Simulation summary

## triclinic ordered Hf₀.₂₅Zr₀.₇₅O₂ in P1, #1, (001) in-plane biaxial strain of +1.5%, no out-of-plane cell relaxation
r2SCAN results
remark: doubtful
m_e*: 1.97 m0

## tetragonal Hf₄CoP in P4/mcc, #124, ε_[001] = -1.5%, uniaxial
r2SCAN results
mean lateral strain ε_lat: 0.351 %

## hexagonal SrCuGa in P6₃/mmc, #194
PET-OMAD-S (machine-learned potential) results
G_H: 15.07 GPa
Hill-averaged Young's modulus: 40.36 GPa
stiffness matrix element C11: 84.74 GPa
stiffness matrix element C12: 59.22 GPa
stiffness matrix element C13: 32.44 GPa
stiffness matrix element C33: 33.45 GPa

## orthorhombic LaSc₂O₄ in Cmcm, #63
r2SCAN results
Debye temperature from elastic constants: 572.4 K

## orthorhombic ordered Ta₀.₅Nb₀.₅O₂ in Pmn2₁, #31
LDA results
theoretical bandgap energy: 0.00 eV

## In3GaAl6As6Sb4 in C2, +1% uniaxial strain along [100]
PBEsol results
harmonic average of the effective mass of holes over crystal directions: 0.121 m0
strain energy: 0.475 meV/atom
uniaxial stress (tension positive): 0.584 GPa

## triclinic C₄H₁₀Br₂CuN₁₀ in P1̄, #2, at p = 4 GPa
r²SCAN+D3(BJ) results
magnetization M: 0.04 μ_B/atom

## hexagonal CsYbS₂ in P6₃/mmc, #194
HSE06 results
a-axis length: 4.009 angstrom
unit cell dimension c: 15.99 angstrom
volumetric mass density: 5.524 g/cm3
average nearest-neighbor distance: 2.905 angstrom
experiment: a = 4.022 Å

## tetragonal Pt₄Te in P4̄2₁c, #114
PET-OMat-S (machine-learned potential) results
atomic volume: 17.8 Å3/atom

## tetragonal CaPt₂GaPb in P4/nmm, #129
HSE06 results
theoretical bandgap energy: 0.00 eV

## trigonal lithium hexafluorosilicate in P321, #150
r2SCAN results
theoretical E_g^dir: 9.581 eV

## tetragonal La₂Ni₄CuSi₃ in P4̄m2, #115, (110) biaxial strain, ε = -1%
r2SCAN results
atomic volume: 16.0 Å3/atom

## trigonal SrRuFeO₆ in P3̄1c, #163, (0001) in-plane biaxial strain of -4.5%, no out-of-plane cell relaxation
PBEsol results
remark: doubtful
avg. in-plane stress (+ = tension): -17.93 GPa

## tetragonal W₂CoNi₄Cu in P4/mmm, #123
r2SCAN results
heat of formation: 0.29 eV/atom

## wurtzite zinc selenide, ε_[11̄00] = -1.5%, uniaxial
PET-MAD-S 1.6+D3(BJ) (machine-learned potential) results
atomic volume: 22.2 Å3/atom
experiment: unstrained ZnSe (P63mc): volume = 22.39 Å³/atom (diffraction)

## CoPd5 in R32, -1% biaxial strain in the (0001) plane
SevenNet-0 (machine-learned potential) results
strain energy: 2.697 meV/atom
avg. in-plane stress (+ = tension): -2.983 GPa